{"formula": "manganese(II) sulfide", "sg": "R-3m", "case": "(0001) plane strained biaxially by +3.6%", "xc": "LDA", "maximum local spin moment [μB]": 3.998, "harmonic average of the effective mass of holes over crystal directions [mₑ]": 0.269, "lab value": "unstrained MnS (α, Fm-3m): ordered moment = 5 μB (for Mn, 4.2 K)"}
{"formula": "rubidium potassium cobalt oxide (RbK2Co2O4)", "sg": "F222", "xc": "PBE+U", "maximum local spin moment [μB]": 2.840}
{"formula": "Fe2V4O13", "sg": "Fmmm", "xc": "PBE+U", "maximum local spin moment [μB]": 4.090}
{"formula": "tantalum vanadium silicide (TaVSi)", "sg": "Pnma", "xc": "PBE", "maximum local spin moment [μB]": 0.000}
{"formula": "rubidium vanadium rhenium oxide (RbVRe2O8)", "sg": "P-3m1", "xc": "PBE+U", "maximum local spin moment [μB]": 2.410}
{"formula": "Al3CuGaMgO8", "sg": "R3m", "xc": "PBE", "maximum local spin moment [μB]": 0.601}
{"formula": "MnFe2Al", "sg": "I4/mmm", "case": "at 6 GPa", "xc": "LDA", "maximum local spin moment [μB]": 1.981}
{"formula": "gadolinium yttrium rhodium carbide (Gd2Y6Rh5C12)", "sg": "C2/m", "xc": "PBE+U", "maximum local spin moment [μB]": 6.880}
{"formula": "strontium nickel indium fluoride (SrNiInF7)", "sg": "C2/c", "xc": "PBE+U", "maximum local spin moment [μB]": 1.840}
{"formula": "Pd-Ni-Bi compound PdNiBi2", "sg": "Amm2", "xc": "PBE", "maximum local spin moment [μB]": 0.000}
{"formula": "Cr2InO6Sb", "sg": "R3", "xc": "PBE+U", "maximum local spin moment [μB]": 2.960}
{"formula": "B2Ba3Mn3O12", "sg": "P-62m", "xc": "PBE+U", "maximum local spin moment [μB]": 3.240}
{"formula": "HfZr2VO8", "sg": "I-42m", "xc": "PBEsol", "maximum local spin moment [μB]": 0.916}
{"formula": "copper chromium disulfide", "sg": "R3m", "case": "(0001) plane strained biaxially by -2%", "xc": "LDA", "maximum local spin moment [μB]": 2.692, "lab value": "unstrained CuCrS2 (R3m): ordered moment = 2.37 μB (for Cr, by neutron diffraction)"}
{"formula": "ordered MnSe0.5Te0.5", "sg": "P2/m", "case": "+3% strain applied along the [001] axis", "xc": "PBEsol", "maximum local spin moment [μB]": 4.268}
{"formula": "Bi2SbNi3O9", "sg": "C2/m", "xc": "r2SCAN", "maximum local spin moment [μB]": 1.560}